First-principles data

| compound | space group | theory | shear modulus of elasticity [GPa] | Young's modulus [GPa] | negative ratio of transverse to axial strain | density [g cm⁻³] | bulk modulus [GPa] | universal anisotropy index (5G_V/G_R + K_V/K_R − 6) | measured |
|---|---|---|---|---|---|---|---|---|---|
| LaOBr | P4/nmm | DFT (r2SCAN) | 27.6 | 67.8 | 0.23 | 5.94 | 26.3 | 4.9 | density = 6.11 g/cm³ (PbFCl type, X-ray density from lattice constants, X-ray diffraction) |
| Y12Zn6Sn | Im-3 | DFT (r2SCAN) | 17.8 | 48.2 | 0.35 | 5.19 | 54.1 | 0.91 | - |
| Mo3Ta3V2 | Immm, no. 71 | DFT (r2SCAN) | 86.1 | 229 | 0.33 | 12.2 | 224 | 0.29 | - |
| Nb3O24P6Rh | R3, no. 146 | DFT (r2SCAN) | 43.5 | 106 | 0.21 | 3.34 | 60.7 | 1.1 | - |
| C2HN3 | Cmc21, no. 36 | DFT (r2SCAN) | 270 | 611 | 0.13 | 3.22 | 273 | 0.23 | bulk modulus = 258 GPa (powder, synchrotron X-ray diffraction on decompression) |
| PtTe | Cmcm, no. 63 | DFT (r2SCAN) | 33.5 | 89.9 | 0.34 | 12 | 92.1 | 2.9 | - |
| HfPdZnIn | F-43m | DFT (r2SCAN) | 34.7 | 95.9 | 0.38 | 11 | 134 | 4.3 | - |
| Al5NbRh2Ti2 | P4/mbm, no. 127 | DFT (r2SCAN) | 91.3 | 230 | 0.26 | 5.62 | 157 | 0.10 | - |
| La14MgAl | P4/mmm | DFT (r2SCAN) | 16.9 | 42.0 | 0.24 | 5.99 | 27.3 | 0.65 | - |
| YSc2Ag4Si4 | Immm | DFT (r2SCAN) | 62.9 | 158 | 0.26 | 6.06 | 109 | 0.14 | - |
| AgBa8Sr2 | C2/m, no. 12 | DFT (r2SCAN) | 5.7 | 14.3 | 0.25 | 3.42 | 9.6 | 1.1 | - |
| YCu3Si2 | C2/m | DFT (r2SCAN) | 60.8 | 157 | 0.29 | 6.13 | 124 | 0.61 | - |